First-principles data

According to PET-OMAD-S+D3(BJ) (machine-learned potential), Cu₂InO₄Sc (C2/m) has a volume of 12.9 Å³/atom.

At the GGA-PBEsol level, FePtNi2 (F-43m) (remark: doubtful) shows a volume of 11.6 Å³/atom.

According to r²SCAN, WV6N7 (R-3) has a volume of 8.9 Å³/atom.

According to PET-OMat-S (machine-learned potential), GeNi₃Si₃Ti (Pm) (remark: doubtful: it relaxed to a cell whose proportions differ from the given one's by over 8%) has a volume of 13.6 Å³/atom.

At the MACE-MPA-0 (machine-learned potential) level, NdOCl (Cmme) shows a volume of 18.8 Å³/atom. Measurements on NdOCl (P4/nmm) find a volume of 18.25 Å³/atom (diffraction).

At the PET-MAD-S 1.6 (machine-learned potential) level, Ba₂I₂O (Cmmm) (uniaxial strain ε = +2% along [010]) shows a volume of 35.1 Å³/atom.

According to r²SCAN, BaHf₂O₆Sr (P4/mmm) has a volume of 14.1 Å³/atom.

According to GGA-PBE, AuInMg₂ (Pmm2) (ε_biax = -1% in the (010) plane) has a volume of 20.9 Å³/atom.

At the SevenNet-0 (machine-learned potential) level, MoO₁₂Re₂W (P4mm) shows a volume of 14.1 Å³/atom.

According to PET-OMat-S (machine-learned potential), As₃Mg₃V₂ (R32) has a volume of 17.8 Å³/atom.

At the PET-OMat-S (machine-learned potential) level, Si₄TaTi₂V (Pmm2) shows a volume of 14.8 Å³/atom.

At the MACE-MPA-0 (machine-learned potential) level, Bi₂O₁₀SbTa (P4mm) (remark: doubtful: it relaxed to a cell whose proportions differ from the given one's by over 8%) shows a volume of 22.6 Å³/atom.

According to GGA-PBEsol, As₄BaFe₄K (C2/m) has a volume of 19.0 Å³/atom.

According to GGA-PBE, As₂RuSn (R3m) (under 0.5 GPa) has a volume of 24.6 Å³/atom.

According to EAM (force field), NiFe (R-3m) (+1.5% biaxial strain in the (0001) plane) has a volume of 10.8 Å³/atom. As measured, unstrained NiFe (P4/mmm) has a volume of 11.49 Å³/atom (diffraction).

According to PET-OMat-S (machine-learned potential), AsGa₂In₂Sb₃ (Pmm2) has a volume of 31.5 Å³/atom.

According to GGA-PBEsol, Sr2ScNbO6 (P4/mmm) has a volume of 13.1 Å³/atom.

At the MACE-MPA-0 (machine-learned potential) level, Li3Cu4NbO8 (C2/m) (+1.2% uniaxial strain along [001]) shows a volume of 10.1 Å³/atom.

At the vdW-DF-cx level, GaIn₅P₆ (P4̄m2) shows a volume of 25.3 Å³/atom.

At the PET-OMat-S (machine-learned potential) level, HfO₄Sn (P2₁/m) shows a volume of 12.0 Å³/atom.

At the PBE+D3(BJ) level, LiO₂Sb (R3̄m) shows a volume of 12.7 Å³/atom.

According to GGA-PBEsol, Mg2GeSiP4 (I-4) (at 10 GPa) has a volume of 18.2 Å³/atom.

At the AM05 level, AlGaO₃ (Pm3̄m) shows a volume of 9.6 Å³/atom.

According to PET-OMat-S (machine-learned potential), BaNi2GaSi (I4mm) has a volume of 20.1 Å³/atom.

According to MACE-MPA-0 (machine-learned potential), SnTi₃ (Pm3̄m) has a volume of 18.0 Å³/atom.

According to PET-MAD-S 1.6 (machine-learned potential), AsGaIn₃N₃ (Pm) (uniaxial strain ε = -3.6% along [100]) has a volume of 16.9 Å³/atom.

At the MACE-MPA-0 (machine-learned potential) level, KNbSe₃ (R3m) shows a volume of 28.2 Å³/atom.

According to GGA-PBEsol, AsCaLi₂MgO₈P (P3) has a volume of 10.9 Å³/atom.

According to GFN1-xTB (tight binding), SiSn₇ (P3m1) has a volume of 32.5 Å³/atom.

At the revPBE+D3(BJ) level, SSbSe (C2/m) (under 1 GPa) shows a volume of 22.9 Å³/atom.

According to MACE-MPA-0 (machine-learned potential), L10 CoPd (ε_biax = +2% in the (001) plane) has a volume of 13.7 Å³/atom.

At the PBE+U level, cubic O₃PbTi shows a volume of 12.6 Å³/atom. Experimentally, O3PbTi (P4mm) has a volume of 12.62 Å³/atom (298 K, diffraction).